DFT results

Ge₂BiSb₃Te₈ (space group Pm) was studied in rev-vdW-DF2, where its cell volume per atom equals 31.6 Å^3/atom.
Within PET-OMat-S (machine-learned potential), GaAl2P3 (space group P3m1) is found to have a cell volume per atom of 20.9 Å^3/atom.
Within PBEsol, Si₂CGe (space group P3m1) is found to have a cell volume per atom of 15.0 Å^3/atom.
ordered Sn₀.₅Ge₀.₂₅Si₀.₂₅ (space group R3m) was studied in PBEsol, where its cell volume per atom equals 27.7 Å^3/atom.
Ni₂CoFe₃ (space group Pmmm) was studied in MEAM (force field) (remark: doubtful: it relaxed to a cell whose proportions differ from the given one's by over 8%), where its cell volume per atom equals 11.5 Å^3/atom.
AlIn₂NP₂ (space group P3m1) was studied in r2SCAN, where its cell volume per atom equals 20.4 Å^3/atom.
Ni₂Pd₂Co (space group I4mm) was studied in PET-OMat-S (machine-learned potential), where its cell volume per atom equals 12.7 Å^3/atom.
Within PBE, ordered CuTe₀.₅Se₀.₅ (space group P-6m2) is found to have a cell volume per atom of 19.1 Å^3/atom.
Within PBE, TiHfGe₂Si₂ (space group F222) is found to have a cell volume per atom of 16.2 Å^3/atom.
In5As3Sb2 (space group R3m) was studied in MACE-MPA-0+D3(BJ) (machine-learned potential), where its cell volume per atom equals 31.1 Å^3/atom.
Within PBE, defect chalcopyrite In₂CdSe₄ (space group I-4) is found to have a cell volume per atom of 30.4 Å^3/atom.
Within PBEsol, Nb₂YLaO₈ (space group C2) is found to have a cell volume per atom of 12.8 Å^3/atom.
Al₄CuRu (space group P4/nmm) was studied in PBE, where its cell volume per atom equals 16.6 Å^3/atom.
Within revPBE, AuLa (space group Cmcm) is found to have a cell volume per atom of 28.4 Å^3/atom.
Within PBE, ordered Ge₂.₅Si₁.₅C (space group Cm) is found to have a cell volume per atom of 17.5 Å^3/atom.
Within PBE, HfZrS4 (space group I-4m2) is found to have a cell volume per atom of 24.1 Å^3/atom.
AlGaO₃ (space group Cm) was studied in SevenNet-0 (machine-learned potential), where its cell volume per atom equals 10.3 Å^3/atom.
Within PET-OMAD-S (machine-learned potential), ordered Ta₀.₅Nb₀.₅N (space group P-3m1) is found to have a cell volume per atom of 10.7 Å^3/atom.
Within PET-OMAD-S (machine-learned potential), WMoPb₂O₈ (space group I-4) is found to have a cell volume per atom of 14.8 Å^3/atom.
AlGa₂NP₂ (space group Imm2) was studied in PBE, where its cell volume per atom equals 17.1 Å^3/atom.
K2TaNbO6 (space group P4mm) was studied in MACE-MPA-0 (machine-learned potential), where its cell volume per atom equals 13.4 Å^3/atom.
Experimentally, GeO2 (P42/mnm) has a volume of 9.21 Å³/atom (diffraction). GeO₂ (space group P6₄22) was studied in r2SCAN, where its cell volume per atom equals 16.3 Å^3/atom.
Within PBEsol, Zn₂SrAsSb (space group P3m1) is found to have a cell volume per atom of 24.2 Å^3/atom.
Within PBE, GeS₂O₆ (space group P2₁/c) is found to have a cell volume per atom of 13.7 Å^3/atom.